compound  space group  case  functional  calculated band-gap energy [eV]  experimental value
Sn$_{2}$PbSi  P3m1  at 4.5 GPa  HSE06 hybrid DFT  0.00  -
TiSi$_{2}$C$_{3}$  I$\bar{4}$m2  +1.5% uniaxial strain along [001], other dimensions held  r2SCAN meta-GGA  1.12  -
Al$_{2}$In$_{3}$Ga$_{3}$N$_{8}$  P3m1  -  DSH  1.67  -
WZ GaAs  -  -  DFT-LDA  0.33  GaAs (phase not stated): band gap 1.42 eV (298 K, direct, intrinsic)
Ga3Al2N5  R3m  -  DD-r²SCANH  4.42  Al0.4Ga0.6N (alloy, wurtzite, P63mc): band gap 4.22 eV (film, 295 K, optical transmission)
CdO  Fm$\bar{3}$m  -  HSE06 hybrid DFT  0.86  band gap 0.84 eV (100 K, thermoreflectance)
delafossite ScCuO$_{2}$  R$\bar{3}$m  -2.4% uniaxial strain along [1-100]  HSE06 hybrid DFT  3.51  unstrained ScCuO2 (3-layer polytype, R-3m): optical gap 3.88 eV (powder, UV-vis absorption spectra)
Ca$_{2}$AuAg  Fm$\bar{3}$m  -  r2SCAN meta-GGA  0.00  -
MoPt2-type WPt$_{2}$  -  +2% biaxial strain in the (001) plane  PBEsol+SOC  0.00  -
Ag2CdGeS4  I-4  +2.25% biaxial strain in the (001) plane  DD-RSH-CAM  2.44  unstrained Ag2CdGeS4 (orthorhombic): band gap 2.32 eV
alpha-Sr$_{2}$VO$_{4}$  I4/mmm  +3% biaxial strain in the (001) plane, other dimensions held  DFT (PBEsol)  0.00  Sr2VO4 (I4/mmm): band gap 0.2 eV (film, optical conductivity)
Li3AgCl4  I-42m  -  r2SCAN meta-GGA  4.17  -
rock-salt InN  Fm$\bar{3}$m  +1% uniaxial strain along [111], other dimensions held  HISS  1.91  unstrained InN (P63mc): band gap 0.67 eV
Cd$_{3}$ZnS$_{3}$Te  Pm  -0.5% biaxial strain in the (010) plane  DD-r²SCANH  2.25  -
LuSnSbO$_{6}$  P312  -  HISS  5.79  -
Nd$_{2}$AuZnSi$_{2}$  P$\bar{6}$m2  at 4 GPa  WC  0.00  -